Calculated properties

Within DFT (PBEsol), a nanosheet of monoclinic NbCrS5 (niobium chromium sulfide) (space group P21/m) (layer number N = 1) is found to have a WF of 5.0 eV.
Substitutional K on the Sr site (K_Sr) in tetragonal SrRh2B2N (space group I4/mmm) (1 out of 5) was studied in r2SCAN meta-GGA, where its DOS within ~0.4 eV of E_F equals 0.294 states/eV per atom.
Within optB86b-vdW, the (11-20) facet of trigonal Cs2NaMnH6 (cesium sodium manganese hydride) (space group P-3m1) (slab thickness = 12.4 Å) is found to have a magnetic moment of 0.2 μB per atom.
Substitutional Mn on the Al site (Mn_Al) (6-fold site) in δ-Al3Ni2 (1 out of 18) was studied in r2SCAN meta-GGA, where its DOS within ~0.4 eV of E_F equals 0.302 states/eV per atom, its spin polarization P close to the Fermi level equals 2.37 %, its net spin magnetisation per cell equals 4.491 μB and its maximum site-projected spin moment equals 3.857 μB.
In experiments on undoped MoTe2 (2H hexagonal, P63/mmc), the band gap is 0.83 eV. A neutral Mo-on-Te antisite (site 2 of 4) in MoTe2 (space group P-6m2) (48-atom cell) was studied in mBEEF (remark: doubtful), where its calculated largest eigenvalue gap in the neighborhood of the Fermi level equals 0.322 eV.
Within DFT-LDA, substitutional Bi on the Cu site (Bi_Cu) (site 2 of 2) in famatinite-type Cu3SbSe4 (1 out of 24) is found to have a DOS within ~0.4 eV of E_F of 0.401 states/eV per atom.
Within HSE06 hybrid DFT, a neutral vacancy on the Cd sublattice (V_Cd) in orthorhombic MgCdZnSe3 (magnesium cadmium zinc selenide) (space group Imm2) (30-atom supercell) is found to have a calculated largest eigenvalue gap in the neighborhood of the Fermi level of 1.893 eV, a net spin magnetisation per cell of 2 μB and a maximum site-projected spin moment of 0.233 μB.
the rhombohedral intermetallic Sr2RhZn (11-20) surface (space group R3m) (slab thickness = 6.5 Å) was studied in r²SCAN+D3(BJ), where its WF equals 3.0 eV.
The (001) facet of tetragonal YRh4Ge2 (yttrium rhodium germanide) (space group P42/mnm) (slab thickness = 9.6 Å) was studied in optB88-vdW, where its DOS within ~0.2 eV of E_F equals 0.948 states/eV per atom.
Substitutional Ca on the Rb site (Ca_Rb) in monoclinic RbKCuAs (rubidium potassium copper arsenide) (space group P21/m) (1 out of 8) was studied in HSE06 hybrid DFT (remark: doubtful: it includes the strain energy of another functional's geometry), where its ΔE_sub equals 0.8 eV.
The (010) facet of orthorhombic BaRu2Ge2 (barium ruthenium germanide) (space group Fddd) (slab thickness = 15.7 Å) was studied in DFT (PBEsol), where its WF equals 3.9 eV.
Substitutional Pd on the Mo site (Pd_Mo) in A15 Mo3Pt (x_Pd = 2.08%) was studied in DFT-LDA (remark: doubtful), where its DOS within ~0.4 eV of E_F equals 1.004 states/eV per atom.